Computed values

RPBE run on RuRhCo2 intermetallic [Cmmm, no. 65], biaxially strained by -0.8% in the (001) plane finished: magnetic moment per atom = 0.51 μB/atom
GFN1-xTB (tight binding) run on ordered W0.5Mo0.5SSe, ultrathin sheet, both in-plane lattice constants changed by +0.75% finished: strain energy = 1.231 meV atom⁻¹, average in-plane stress (tensile positive) = 0.833 N/m
PBEsol run on Cd3In intermetallic [Immm, no. 71], uniaxial [100] strain of +0.8% (remark: doubtful) finished: strain energy = 0.403 meV atom⁻¹
PBE run on MgLa2P2Te [P-6m2, no. 187] (remark: doubtful) finished: total (electronic + ionic) dielectric constant = 20.2
PBE run on MnFe2Pt intermetallic [Pmm2, no. 25], biaxially strained by +2% in the (100) plane finished: d_max from Fe to its first coordination shell = 3.086 angstrom
PBE run on Si2GeSn [R3m], -0.5% uniaxial strain along [11-20] finished: density of states within about 0.2 eV of the Fermi energy = 0.061 states/eV per atom, strain energy = 0.215 meV atom⁻¹, applied uniaxial stress (σ > 0 for tension) = -0.485 GPa
PBEsol+D3 run on cadmium indium aluminum oxide (CdInAlO4) [R3m, no. 160], uniaxial [11-20] strain of +2% (remark: doubtful: the differences between the cells may be largely numerical noise or rounding) finished: electron band mass = 0.21 m_0
PBE run on scandium aluminum nitride (Sc2AlN3) [P-3m1, no. 164] finished: calculated E_gap = 0.39 eV
PBEsol run on Se [Pmma] finished: volume = 22.1 Å³/atom [experiment: Se (P21/c): volume 29.25 Å³/atom (150 K, diffraction)]
r2SCAN run on HfTi2VSi4 [Pmm2], at 4 GPa finished: d_max from Ti to its first coordination shell = 3.224 angstrom, ΔV/V = -2.877 %
PBEsol run on ordered Mg0.625Zn0.375Se0.75Te0.25 [P1, no. 1], P1 chemical order, 50% hetero-pairs (remark: doubtful: it includes the strain energy of another functional's geometry) finished: total energy with respect to the P1 configuration with 58% unlike-atom pairs = 13.61 meV atom⁻¹
PET-OMat-S (machine-learned potential) run on Na3As-type sodium phosphide finished: E_f = -0.35 eV per atom [experiment: formation enthalpy -32 kcal/mol (Na3As type)]
PBEsol run on ordered Si0.5Sn0.5 [P63mc, no. 186] finished: transverse acoustic velocity vT in polycrystalline form = 2.872 km s⁻¹, Debye characteristic temperature from elastic data = 316.6 K
PET-OMat-S (machine-learned potential) run on calcium lead platinum oxide (CaPbPt3O8) [R3m, no. 160], uniaxial [11-20] strain of +1.5% finished: strain energy = 1.447 meV atom⁻¹, applied uniaxial stress (σ > 0 for tension) = 2.114 GPa
SevenNet-0 (machine-learned potential) run on lanthanum palladium germanide (LaPd2Ge2) [I4/mmm, no. 139], uniaxial [100] strain of +2% finished: volume = 20.0 Å³/atom
rev-vdW-DF2 run on WReS4 [P21/m] finished: volume = 18.3 Å³/atom
MACE-MPA-0 (machine-learned potential) run on HfSi3O8 [P2/m, no. 10] finished: volume = 9.1 Å³/atom
PBEsol run on YSc3O6 [R3], +1.6% uniaxial strain along [0001] finished: mean lateral strain ε_lat = -0.244 %
PBE+D3(BJ) run on 1T-hafnium diselenide, biaxially strained by +1.5% in the (0001) plane (remark: without LO-TO splitting) finished: ω_max(Γ) = 213 1/cm
SevenNet-0 (machine-learned potential) run on AgAl5Cu intermetallic [P-6m2, no. 187] finished: softest optical mode frequency at q = 0 (negative if unstable) = 21.95 1/cm
PBEsol run on Mg2CdGe3O6 [Cm], at 6 GPa finished: d_max from Ge to its first coordination shell = 2.102 angstrom, ΔV/V = -12.04 %
r2SCAN run on hafnium niobium titanium carbide (Hf2NbTi2C5) [Imm2, no. 44] finished: density of states within about 0.2 eV of the Fermi energy = 0.194 states/eV per atom
PBE run on indium gallium aluminum arsenide (InGaAl5As7) [Cm, no. 8], uniaxial [010] strain of -1% finished: directional harmonic mean hole mass ⟨1/mh*⟩⁻¹ = 0.185 m_0, strain energy = 0.779 meV atom⁻¹, applied uniaxial stress (σ > 0 for tension) = -1.006 GPa
GFN1-xTB (tight binding) run on BN (boron nitride) [P-6m2, no. 187], biaxially strained by +3% in the (0001) plane (remark: without LO-TO splitting) finished: ω_max(Γ) = 1086 1/cm [experiment: unstrained BN (hexagonal, P63/mmc): highest zone-centre phonon 1370 cm⁻¹ (Lorentz oscillator parameters from literature infrared data)]
GW (G0W0 from PBE) run on fluorite calcium fluoride, under 2.5 GPa pressure finished: calculated E_gap = 10.92 eV [experiment: CaF2 (Fm-3m) at ambient pressure: band gap 12.0 eV]
r2SCAN run on ZnSnO3 (zinc metastannate) [P2/c, no. 13], biaxially strained by -3% in the (001) plane finished: calculated minimum direct band gap = 0.185 eV [experiment: unstrained ZnSnO3 (R-3): optical gap 3.7 eV (at an unstated temperature, by optical absorption)]
HSE06@PBE run on ordered Mg0.5Hg0.5Se0.5Te0.5 [R3m, no. 160], uniaxial [1-100] strain of -4.5% finished: calculated E_gap = 0.82 eV
PBEsol run on FeMn3Zn4 intermetallic [P4/mmm, no. 123], biaxially strained by +1% in the (001) plane finished: density of states within about 0.2 eV of the Fermi energy = 0.625 states/eV per atom, spin polarization around the Fermi energy = -37.75 %, maximum atom-resolved spin moment = 2.739 μB, strain energy = 0.850 meV atom⁻¹, average in-plane normal stress (+ tensile, − compressive) = 1.058 GPa
SevenNet-0 (machine-learned potential) run on In4Al2PSb5 [P3m1] finished: C44 = 12.62 GPa, VRH Poisson's ratio = 0.366, HV (empirical estimate) = 1.886 GPa, longitudinal acoustic velocity (polycrystalline average) = 3.464 km s⁻¹, transverse acoustic velocity vT in polycrystalline form = 1.594 km s⁻¹, Debye characteristic temperature from elastic data = 167.6 K
GFN1-xTB (tight binding) run on ScGa3N4 [Pm-3m], +1.5% biaxial strain in the (110) plane, other dimensions held (remark: without LO-TO splitting) finished: ω_max(Γ) = 389 1/cm
PBE run on rhombohedral barium titanate [R3m, no. 160], biaxially strained by +3% in the (0001) plane, cell otherwise fixed finished: electron band mass = 1.85 m_0 [experiment: unstrained BaTiO3 (P4mm): electron mass 6.5 m_e]
PBEsol run on lanthanum praseodymium chloride (LaPrCl6) [P-6, no. 174], biaxially strained by +1.6% in the (0001) plane finished: volume = 25.7 Å³/atom